[MACE-MPA-0 (machine-learned potential)] B2PAs (space group #160), (10-10) in-plane biaxial strain of -2.4%: average volume per atom = 12.4 Å³ per atom
[SCAN] Ga4AlAs5 (space group I-4), +1% biaxial strain in the (001) plane: average volume per atom = 23.1 Å³ per atom
[vdW-DF-C09] GaTa2C MAX phase (space group #194): average volume per atom = 14.1 Å³ per atom
[DFT-PBEsol] WGa3Sc3O12 (space group #146): average volume per atom = 10.8 Å³ per atom
[LAK] Al2PtIrMg4 (space group #187), under 6 GPa: average volume per atom = 16.7 Å³ per atom
[DFT-r2SCAN] Pd5Ti2Zr (space group #139): average volume per atom = 16.1 Å³ per atom
[DFT-r2SCAN] Ga2Sc2Y3N7 (space group #139): average volume per atom = 12.6 Å³ per atom
[r2SCAN+D3(BJ)] CdI2-type zirconium(IV) telluride: average volume per atom = 30.7 Å³ per atom
[DFT-PBEsol] Ba2AgAu4Sb3 (space group P-4m2), +2.25% uniaxial strain along [110]: average volume per atom = 25.2 Å³ per atom
[DFT-PBEsol] Eu2BiSb2 (space group Immm), at 2 GPa: average volume per atom = 28.6 Å³ per atom
[DFT-r2SCAN] Al4GaInSb4P2 (space group #8): average volume per atom = 27.1 Å³ per atom
[SG4] Na6AsPS8 (space group #6), uniaxial strain ε = +2% along [001]: average volume per atom = 26.6 Å³ per atom
[PET-OMAD-S (machine-learned potential)] Cu3Au-type Ir3Ti, under 2 GPa: average volume per atom = 14.0 Å³ per atom [expt.: Ir3Ti (Pm-3m) at ambient pressure: volume = 14.21 Å³/atom (diffraction)]
[DFT-PBEsol] Bi2Fr9Sb (space group #71), (010) in-plane biaxial strain of -1.5%: average volume per atom = 50.5 Å³ per atom
[DFT-PBEsol] Rh2Ir2ZrLa3 (space group #99): average volume per atom = 20.8 Å³ per atom
[DFT-HSE06] ZrRb2I3Br3 (space group #166), under 1 GPa: average volume per atom = 38.0 Å³ per atom